BST 50/50 (Pm), under 1.5 GPa by PET-MAD-S 1.6 (machine-learned potential) => mean atomic volume 12.3 Å³ per atom
rock-salt BaSe (Fm-3m) by GGA-PBE => mean atomic volume 37.2 Å³ per atom [measured: volume 35.94 Å³/atom (diffraction)]
Mn₅FeGe₂ (Amm2) by r²SCAN => mean atomic volume 14.0 Å³ per atom
Zn₂PBr (R3m), +1% (0001) biaxial strain by LDA => mean atomic volume 22.2 Å³ per atom